First-principles data

Q: What does HSE give for BaHfTi2O7 in Imma (under 12 GPa)?
A: The computed direct band gap is 4.218 eV.

Task: estimate the PBEsol0 result for PbTi2SiO8 in P3m1 (under 2 GPa).
Answer: computed direct band gap 4.212 eV

Task: estimate the GW (G₀W₀@PBE) result for 3R-CuRhO2 (+3.6% (0001) biaxial strain).
Answer: computed direct band gap 1.775 eV

Q: What does GGA-PBEsol give for cubic RbCdF3 in Pm-3m (+1.5% shear strain between [001] and [110])?
A: The computed direct band gap is 4.547 eV.

Q: What does PBE0 give for Pb2YTaS6 in C2/m (lattice parameters set to Pb2BiTaS6 values)?
A: The computed direct band gap is 2.292 eV.

Q: What does GW (G₀W₀@PBE) give for rock-salt lead telluride?
A: The computed direct band gap is 1.156 eV.
In experiments on it, the smallest direct gap is 0.32 eV (rocksalt, 300 K, direct).

Q: What does GGA-PBE give for tetragonal strontium hafnate in I4/mcm?
A: The computed direct band gap is 4.242 eV.
Experiment gives SrHfO3 (Pnma) a band gap of 6.1 eV (film, spectroscopic ellipsometry).

Task: estimate the HSE06@PBE result for LuBiAl2O6 in Fm-3m.
Answer: computed direct band gap 4.077 eV

Task: estimate the PBE0@PBE result for SnSSe in P6_3mc (+1.5% biaxial strain in (0001), no Poisson relaxation).
Answer: computed direct band gap 2.324 eV

Q: What does GGA-PBEsol give for Na2H2OTe in Pm (uniaxially strained by -3% along [010])?
A: The computed direct band gap is 1.357 eV.

Task: estimate the GLLB-SC result for InScNP in P3m1 (+1.5% (0001) biaxial strain).
Answer: computed direct band gap 2.048 eV

Q: What does HSEsol give for GeTiO3 in R-3 (-1% (0001) biaxial strain)?
A: The computed direct band gap is 2.473 eV.